Computed values

formula & space group & case & method & remark & average volume per atom [Å³ per atom] & lab value \\
\hline
HfMgTi2As2 & I4mm & - & vdW-DF-C09 & - & 17 & - \\
K2PuCl6 & P-3m1 & - & PET-OMat-S (machine-learned potential) & - & 31 & K2PuCl6 (C2/m): volume 31.14 Å³/atom (diffraction) \\
SrPtCd$_{6}$ & P4/mmm & - & DFT (PBEsol) & - & 24 & - \\
trirutile Ta$_{2}$VO$_{6}$ & - & - & DFT (PBEsol) & not the ground state & 11 & volume 11.05 Å³/atom (diffraction) \\
TiRu$_{5}$Al$_{4}$ & P4/mmm & external pressure of 5 GPa & MS-PBEl & - & 13 & - \\
Ni$_{3}$Au$_{2}$Zn$_{3}$ & P$\bar{4}$m2 & - & DFT (r2SCAN) & - & 13 & - \\
LaAuAl & C2/m & - & hybrid DFT (HSE06) & - & 25 & - \\
SrPtIn$_{6}$ & P4/mmm & - & MACE-MPA-0 (machine-learned potential) & - & 27 & - \\
K$_{2}$VBr$_{6}$ & Fm$\bar{3}$m & spin-restricted & DFT (PBEsol) & - & 29 & - \\
Ti$_{3}$Au$_{5}$ & P4/mmm & - & DFT (r2SCAN) & - & 17 & - \\
NaAlSe$_{2}$ & I$\bar{4}$2d & -1.6% [110] uniaxial strain & hybrid DFT (HSE06) & - & 26 & unstrained NaAlSe2 (C2/c): volume 24.88 Å³/atom (diffraction) \\
Si3Ge7 & I-4m2 & +1.6% uniaxial strain along [100] & hybrid DFT (HSE06) & - & 22 & - \\
Sc$_{3}$TiPd$_{4}$ & I4/mmm & -2% isotropic strain within the (001) plane & DFT (r2SCAN) & - & 17 & - \\
Mn4FeAl2O & P-3m1 & - & SevenNet-0 (machine-learned potential) & doubtful: it relaxed to a cell whose proportions differ from the given one's by over 8% & 13 & - \\
MgZnSe$_{2}$ & I$\bar{4}$2d & - & optB86b-vdW & - & 25 & - \\
Y$_{2}$Ag$_{2}$MgGa$_{2}$ & P$\bar{1}$ & C2/m-ordered & PET-OMat-S (machine-learned potential) & - & 21 & - \\